DFT results

Task: estimate the r2SCAN meta-GGA result for Pd₂Y₅ (space group C2/c).
Answer: shear modulus G 13 GPa and Young's modulus 36 GPa

Q: What does HSE06 hybrid DFT give for CdHgMg₂Se₄ (space group I-42m)?
A: The calculated band gap is 1.9 eV.

Task: estimate the r2SCAN+U result for Ba₃Fe₂O₆ (space group I4/mmm).
Answer: cell volume per atom 16 Å^3/atom

Task: estimate the r2SCAN meta-GGA result for Co₃Te₈ (space group R-3).
Answer: formation energy per atom -0.1 eV per atom

Q: What does r2SCAN meta-GGA give for Cr5Si3 (space group I4/mcm) (no spin)?
A: The cell volume per atom is 12 Å^3/atom.
When Cr5Si3 (I4/mcm) is measured, the volume is 12.18 Å³/atom (diffraction).

Q: What does r2SCAN meta-GGA give for Gd₁₂O₂₈SbTa₃ (space group C2/m) (remark: the magnetic order is undecided)?
A: The maximum magnetic moment on an individual atom is 6.88 μB, the magnetisation μ0M is 0.55 T and the magnetic energy difference ΔE = E_other − EFM (lowest-energy other order) is -3 meV per magnetic atom.

Task: estimate the r2SCAN meta-GGA result for CaNa₂S₄Sn (space group I-4).
Answer: formation energy per atom -1.3 eV per atom

Q: What does r2SCAN meta-GGA give for HfLi₄S₄ (space group I-42m)?
A: The cell volume per atom is 22 Å^3/atom.

Q: What does r2SCAN meta-GGA give for the (110) surface of TiTaOs2 (space group Fm-3m)?
A: The ΔE_ads of undissociated H₂O at the r²SCAN level is -1.04 eV.

Task: estimate the the study of a molecule's splitting in DFT (r2SCAN, on a path from the gas that only a learned potential relaxed) result for the (1 1 2) facet of O₅SiSr₃ (space group I4/mcm) (remark: on (112)).
Answer: dissociative adsorption barrier of gas-phase H₂O (r2SCAN) 0.00 eV

Task: estimate the r2SCAN meta-GGA result for the (1 1 4) facet of B₂Fe₅Si (space group I4/mcm).
Answer: surface energy σ 2.5 J m-2

Q: What does r2SCAN+rVV10 give for InLa₂Rh₂ (space group P4/mbm)?
A: The Wulff shape elongation is 1, the particle flatness (Wulff model) is 1.12, the Wulff area fraction of the main facet family is 33 %, the average surface energy of the equilibrium crystal shape is 1.138 J m-2, the nanoparticle formation energy (size 5 nm) is -0.565 eV per atom and the sphericity Ψ of the equilibrium particle shape is 0.96.

Task: estimate the r2SCAN+U result for Mg₃O₆W (space group R-3).
Answer: K0 146 GPa

Q: What does HSE06 hybrid DFT give for Ga₄Sb₂SeSn (space group I-4)?
A: The formation energy per atom is -0.2 eV per atom.

Q: What does DFT (PBEsol) give for Ga₄Nb₁₁ (space group P2/m)?
A: The cell volume per atom is 17 Å^3/atom.

Task: estimate the RPBE result for the (103) surface of RuRh2 (space group I4/mmm) (remark: on (103), O next to Ru, H to Rh and Ru).
Answer: RPBE energy of H₂O fragments coadsorbed on neighboring sites -0.07 eV

Q: What does r2SCAN meta-GGA give for N₂Sn₂Th₃ (space group C2/m)?
A: The ρ_calc is 9.14 g/cm3, the ΔE vs. competing phases is -47 meV per atom, the cohesive energy (E_coh) is 6.18 eV per atom and the density of states at the Fermi level is 0.16 per eV per atom.

Task: estimate the r2SCAN meta-GGA result for Sc2Mo3Ge4 (space group Pnma).
Answer: K0 162 GPa

Q: What does r2SCAN+D4 give for Cl₂S₂V (space group P-1)?
A: The exfoliation energy is 12.2 meV/Å^2.

Task: estimate the r2SCAN meta-GGA result for the (1 1 0) facet of naldrettite (Pd₂Sb).
Answer: surface energy σ 0.9 J m-2

Task: estimate the the study of a defect (r2SCAN, against HSE06's band edges) result for a silver interstitial (Agᵢ) in MgS₂Zn (space group P-4m2).
Answer: defect formation energy at mid-gap under the most favorable growth conditions 1.75 eV and energy to form the interstitial from its elemental reservoir at a mid-gap Fermi level 1.75 eV

Q: What does r2SCAN meta-GGA give for Co₃SiTa₂ (space group P6₃/mmc) (remark: the magnetic order is undecided)?
A: The maximum magnetic moment on an individual atom is 0.08 μB, the magnetisation μ0M is 0.06 T, the magnitude of the spin polarization at the Fermi level is 12 % and the magnetic energy difference ΔE = E_other − EFM (lowest-energy other order) is 0.0 meV per magnetic atom.

Task: estimate the r2SCAN meta-GGA result for RhTa₅ (space group Cmmm).
Answer: ρ_calc 15.96 g/cm3, ΔE vs. competing phases 16 meV per atom, cohesive energy (E_coh) 7.77 eV per atom and density of states at the Fermi level 0.82 per eV per atom

Q: What does r2SCAN meta-GGA give for NbP (space group I41md)?
A: The K0 is 195 GPa.
When it is measured, the bulk modulus is 207 GPa (synchrotron XRD in a diamond anvil cell).